First-principles data

Cd5MgS5Te [P3m1] | hybrid DFT (HSE06) | calculated smallest direct gap 0.804 eV | hole mass (harmonic mean over directions) 0.353 m_e
Y3Pd2Mg [P4/mmm, no. 123], in the unit cell of Y3Pd2Al | HISS | density of states within about 0.2 eV of the Fermi level 0.648 states/eV per atom
C10H8N6 [P2_1, no. 4], pressurized to 1.5 GPa | HSE06+D3 | calculated smallest direct gap 4.949 eV
ScBiO4 [Cmmm, no. 65], (010) plane strained biaxially by +1%, remaining dimensions unchanged | DFT (r2SCAN) | median energy of the optical transitions 6.257 eV | energy relative to the unstrained cell 3.463 meV/atom | mean in-plane stress, positive in tension 4.632 GPa
Fe14CoGa [Cmmm, no. 65] | DFT-PBEsol | magnetic moment 2.08 μB per atom
CdZn3Se4 [I-42m, no. 121] | MACE-MPA-0 (machine-learned potential) | shear modulus (Hill average) 21.21 GPa | Young's modulus (Hill average) 55.90 GPa | elastic constant C11 67.25 GPa | elastic constant C12 43.29 GPa | elastic constant C13 43.26 GPa | elastic constant C33 66.46 GPa
Li2BaCrO4 [I-42m, no. 121] | DFT-PBEsol | lowest optical phonon at the zone centre (negative if imaginary) 135.4 cm⁻¹
Pb4Mg2Se3Te3 [Cm, no. 8], pressurized to 1.5 GPa | DFT-PBEsol | lattice constant a 14.22 Å | lattice constant b 4.253 Å | lattice constant c 12.06 Å | density 7.553 g/cm³ | mean distance to the nearest neighbour 2.907 Å | mean distance from the Mg site to its 6 nearest neighbours 2.854 Å
Co2RhNi2Al5 [Amm2, no. 38] | DFT-PBEsol | volume 11.9 Å³ per atom
YSc2Al2N5 [R3m] | WC (remark: doubtful: it includes the strain energy of another functional's geometry) | formation energy -1.62 eV per atom
HfCrIr2 [P2/m, no. 10] | DFT-PBEsol | density 17.20 g/cm³ | mean distance to the nearest neighbour 2.530 Å | lattice constant a 4.495 Å | lattice constant b 2.846 Å | lattice constant c 9.300 Å | β of the conventional cell 93.71 °
Ga5Al3Se5S3 [P3m1, no. 156], pressurized to 1.5 GPa | r2SCAN+D3(BJ) | volume 22.4 Å³ per atom
Ga4SnSb2Te [Fmm2, no. 42], chemically ordered, I-42m | DFT (r2SCAN) | volume 29.4 Å³ per atom
Cd2HgSSe2 [P-3m1] | mTASK | reflectance at 589 nm 28.66 % | refractive index at 589 nm 3.265 | extinction coefficient at 589 nm 0.342 | refractive index at 193 nm 1.525 | extinction coefficient at 193 nm 1.838
NbCr4Mo5 [P4/mmm] | DFT-PBEsol | volume 13.9 Å³ per atom
C13H12N2O2 [P-1, no. 2], under biaxial strain of +1.6% in the (001) plane | HSE06+D3 | volume 9.6 Å³ per atom; vs experimental value: unstrained C13H12N2O2 (P-1): volume = 10.06 Å³/atom (298 K, diffraction)
LuTeF [Cmcm, no. 63] | vdW-DF (remark: doubtful: it includes the strain energy of another functional's geometry) | formation energy -2.62 eV per atom
Sr4As2ClBr [P1, no. 1] | DFT-PBEsol (remark: doubtful: it relaxed to a cell whose proportions differ from the given one's by over 8%) | electron effective mass 0.41 electron masses
Mg2Hg2ZnTe5 [R3m, no. 160] | DFT-PBEsol (remark: doubtful: the gap is so narrow that the bands may be crossed or inverted) | calculated smallest direct gap 0.139 eV
TlPbBr3 [I4/mcm, no. 140] | DFT (r2SCAN) | formation energy -1.11 eV per atom
B1 zinc sulphide | PBEsol+D3(BJ) | density of states within about 0.2 eV of the Fermi level 0.237 states/eV per atom | mean Fermi velocity 3.677 10⁵ m/s | energy relative to the P63mc structure 208.2 meV/atom
La2Ni4P3 [I-4m2, no. 119] | DFT-PBEsol | lowest optical phonon at the zone centre (negative if imaginary) 85.26 cm⁻¹
Fe3Co3Ni [I4mm, no. 107], under biaxial strain of -2.4% in the (110) plane | EAM (force field) | volume 11.2 Å³ per atom
Hg7Al [Fm-3m] | PET-OMat-S (machine-learned potential) (remark: without LO-TO splitting) | highest zone-center phonon 73 cm⁻¹